With GGA-PBEsol, we obtain for antifluorite dicalcium silicide (compare: structure) a volume in PBEsol of 29.73 Å³ per atom and a formation energy in PBEsol of -0.457 eV per atom. Experimentally, Ca2Si (Pnma) has a formation enthalpy of -168 kJ/mol (powder, 298 K, Knudsen effusion mass spectrometry and microbalance).
With r²SCAN, we obtain for ε-Ag$_{3}$Sn (Pmmn) a density of 9.76 g/cm³, an energy above competing phases of 19 meV/atom, a cohesive energy of 2.95 eV/atom and a states at Fermi level of 0.26 per eV per atom. As measured, Ag3Sn (Pmmn) has a density of 9.83 g/cm³ (aged filings).
With r²SCAN, we obtain for TaCo2Ni7 (P4/nmm) an energy of formation of -0.1 eV per atom.
With GGA-PBE, we obtain for EuAuIn$_{2}$ (Cmcm) a largest atomic moment of 6.79 μB, a magnetisation of 0.81 T, a size of the spin polarisation at Fermi level of 39 % and a lead of parallel spins over the best other order of 3 meV per magnetic atom.
Calculations on Cr$_{2}$H$_{5}$ (C2/c) with r²SCAN yield a theoretical band gap of 0.2 eV.
With r2SCAN+rVV10, we obtain for aluminium monoselenide (R3m) a net moment of 0.0 μB per atom.
Calculations on LuBi(BO$_{3}$)$_{2}$ (R-3) with r²SCAN yield a volume of 12 Å³ per atom.
Calculations on HfIr3B2 (P6/mmm) with GGA-PBE yield an energy of formation of -0.5 eV per atom.
With r²SCAN, we obtain for Lu2HfRe5Al (C2) a net moment of 0.0 μB per atom.
With HSE, we obtain for Li$_{5}$ON (P-6m2) a theoretical least direct gap of 2.42 eV.
Calculations on lutetium orthotantalate (P2$_{1}$) (compare: structure) with GGA-PBE yield a volume in PBE of 11.52 Å³ per atom and a formation energy in PBE of -3.141 eV per atom. When LuTaO4 (P2/c) is measured, the volume is 11.92 Å³/atom (diffraction).
With r2SCAN+rVV10, we obtain for Mn2VBr6 (P2/m) a volume of 25 Å³ per atom.
Calculations on Sb(NH$_{3}$)Cl$_{7}$ (P1) with r2SCAN+D4 yield a net moment of 0.0 μB per atom.
With r²SCAN, we obtain for CoMnSe2 (I-42d) a theoretical band gap of 0.9 eV.
With the learned potential PET-OMATPES, at its own relaxed structure and not DFT's, we obtain for GdCu$_{2}$Br$_{5}$ (P4/m) a volume in a learned potential, at its own relaxed structure of 28.33 Å³ per atom, a formation energy in a learned potential, at its own relaxed structures of -1.208 eV per atom and an energy above rivals in a learned potential, at its own relaxed structures of 54 meV per atom.
With r2SCAN+U, we obtain for CdFeO$_{3}$ (R-3c) a largest atomic moment of 3.73 μB, a magnetisation of 0.88 T and a size of the spin polarisation at Fermi level of 100 %.
With PBE against the same mixture, we obtain for SrCd2Si2 (I4/mmm) (compare: mixture) an energy in PBE above the mixture of its competing phases of 33 meV per atom.
With r2SCAN+U, we obtain for CsCrVCl$_{6}$ (P3m1) a volume of 31 Å³ per atom.
Calculations on V2SiO4 (Pmma) with r2SCAN+U yield a net moment of 0.0 μB per atom.
Calculations on NiAlO2 (R-3m) with r2SCAN+U (remark: the magnetic order is undecided) yield a net moment of 0.2 μB per atom.
Calculations on calcium silicon nitride (P2$_{1}$2$_{1}$2$_{1}$) with r²SCAN yield a theoretical least direct gap of 4.61 eV. In experiments on CaSiN2 (orthorhombic, Pbca), the optical gap is 4.16 eV (powder, diffuse reflection spectrum).
Calculations on RaBe2SeBr4 (P-421m) with HSE yield a theoretical least direct gap of 3.95 eV.
Calculations on Ni$_{12}$Fe$_{7}$O$_{24}$ (C2/m) with a Pourbaix diagram (r2SCAN+U, with tabulated energies of ions and oxides) yield a largest share of its atoms other than O and H that dissolve or leave as gas at pH 14 from 0.6 to 1.5 V of 45 %, a volume of the solids with oxygen that it turns into where it is least stable at pH 14 from 0.6 to 1.5 V, over its own of 0.6 and a largest driving force to decompose in water at pH 14 from 0.6 to 1.5 V of 0.08 eV per atom.
Calculations on SrIrAl4Si2 (P4/mmm) with GGA-PBE yield a net moment of 0.0 μB per atom.